Computed values

We ran SevenNet-l3i5+D3(BJ) (machine-learned potential) on OsCs$_2$O$_2$Br$_4$ in No. 12 and found that its arithmetic mean of the Voigt and Reuss shear moduli is 4.13 GPa, its Hill-averaged Young's modulus is 11.18 GPa, its VRH Poisson's ratio is 0.355, its longitudinal sound velocity v$_l$ (polycrystalline) is 1.964 km/s, its transverse sound velocity v$_t$ of the polycrystalline aggregate is 0.932 km/s and its Debye characteristic temperature from elastic data is 98.97 K.
When VRuHfN$_3$ in No. 44 (with the lattice vectors of HfTiVN$_3$) is calculated with LDA, the total magnetic moment per atom is 0.16 Bohr magnetons per atom.
We ran r2SCAN on ScYB$_4$ in No. 51 (periodic 2/2 multilayer) and found that its bulk resistivity at room temperature is 14.2 μΩ·cm.
When Rh$_2$As in No. 225 is calculated with r2SCAN, the softest optical mode frequency at q = 0 (negative if unstable) is 220.2 cm^-1, the electron-phonon coupling parameter is 0.162 and the electron mean free path at 300 K is 23.30 nm.
When Ta$_2$O$_5$ in No. 59 (under 5 GPa pressure) is calculated with PBE0, the computed energy gap is 4.39 eV. When Ta2O5 (Amm2) at ambient pressure is measured, the band gap is 4.0 eV (powder, diffuse reflectance).
When SnGe$_2$C in No. 160 (+2% biaxial strain parallel to (0001)) is calculated with r2SCAN, the lattice parameter a is 3.857 Å, the lattice parameter c is 18.65 Å, the density ρ is 5.723 g/cm^3, the mean nearest-neighbour (NN) spacing is 2.182 Å, the d$_{min}$(Ge–first shell) is 1.999 Å and the longest Ge bond length in the first coordination shell is 2.642 Å.
We ran PET-MAD-S 1.6 (machine-learned potential) on NbTaWMo in Pmmm and found that its atomic volume is 16.9 Å3/atom.
When YPSe$_4$ in No. 2 (under 1.5 GPa pressure) is calculated with r²SCAN+rVV10, the computed energy gap is 1.40 eV.
When ZrS$_2$ in No. 186 (-3% biaxial strain parallel to (0001)) is calculated with HSE06+D3, the computed energy gap is 1.54 eV. As measured, ZrS2 (P-3m1) has a band gap of 1.68 eV (n-type).
We ran SevenNet-0 (machine-learned potential) on CaGd2InS in P4/mmm (remark: not the ground state) and found that its E$_f$ is -0.93 eV atom⁻¹.
When In$_2$B$_2$AsSb$_3$ in No. 115 is calculated with PBEsol, the C33 is 108.2 GPa, the C44 is 35.90 GPa, the VRH Poisson's ratio is 0.319, the Vickers hardness H$_V$ from an empirical formula is 4.240 GPa, the longitudinal sound velocity v$_l$ (polycrystalline) is 4.196 km/s and the transverse sound velocity v$_t$ of the polycrystalline aggregate is 2.164 km/s.
We ran PBEsol on Al$_5$CuNbTi in No. 123 and found that its softest optical mode frequency at q = 0 (negative if unstable) is 55.37 cm^-1.
We ran MACE-MPA-0 (machine-learned potential) on Mg$_3$CaH$_4$N$_4$ in No. 3 and found that its E$_f$ is -0.66 eV atom⁻¹.
When ordered GaSbTe$_{2.5}$Se$_{0.5}$ in No. 8 is calculated with rVV10, the softest optical mode frequency at q = 0 (negative if unstable) is 15.75 cm^-1.
When ordered Mg$_{0.5}$Cd$_{0.25}$Zn$_{0.25}$S in No. 156 is calculated with PET-OMat-S (machine-learned potential), the arithmetic mean of the Voigt and Reuss shear moduli is 20.63 GPa, the Hill-averaged Young's modulus is 55.21 GPa, the C11 is 84.70 GPa, the C12 is 44.46 GPa, the C13 is 39.16 GPa and the C33 is 96.51 GPa.
We ran PBEsol on Al$_7$P$_4$Sb$_3$ in No. 146 and found that its Debye characteristic temperature from elastic data is 382.5 K.